First-principles data

formula; symmetry; case; observed; theory; remark; volume per atom [Å3/atom]
RuAuF6; R-3, No. 148; -; -; PBEsol; not the ground state; 15
AgLaO2; P6_3/mmc, No. 194; -; -; PBEsol; -; 15
Nb2Ta; C2/m, No. 12; under uniaxial strain of +1% in the [100] direction; -; PBEsol; doubtful: it relaxed to a cell whose proportions differ from the given one's by over 8%; 18
Y2SnSe; R-3m, No. 166; -; -; optB88-vdW; -; 27
Be5Pt; F-43m, No. 216; -1.2% (001) biaxial strain; -; AM05; -; 9
NaZr2PTe2; R-3m, No. 166; -; -; LDA; -; 23
zirconium(IV) chloride; I-42m, No. 121; external pressure of 2 GPa; ZrCl4 (P2/c) at ambient pressure: volume 27.82 Å³/atom (diffraction); r²SCAN+D3(BJ); -; 27
Ca4N2ClI; R-3m, No. 166; +2.4% (11-20) biaxial strain; -; SevenNet-l3i5 (machine-learned potential); -; 22
Sr3BiO; Pm-3m, No. 221; -; -; PBEsol; -; 27
CaCo2SiSb; I4mm, No. 107; -; -; BEEF-vdW; -; 18
SiO2; C2; -0.75% uniaxial strain along [100]; unstrained SiO2 (P3221): volume 12.58 Å³/atom (298 K, diffraction); CHGNet 0.3.0 (machine-learned potential); -; 17
ScAgF4; P4/mmm, No. 123; -; -; WC; -; 12
In3Ga2P3Sb2; R3m, No. 160; under uniaxial strain of +3% in the [1-100] direction; -; PBEsol0+SOC; -; 26
MgCaPt2Al2; P-3m1, No. 164; -; -; r²SCAN; -; 19
PtAuAg2; P4mm, No. 99; -; -; r²SCAN; -; 17
Al3Sn; Pm-3m, No. 221; -; -; vdW-DF2; -; 22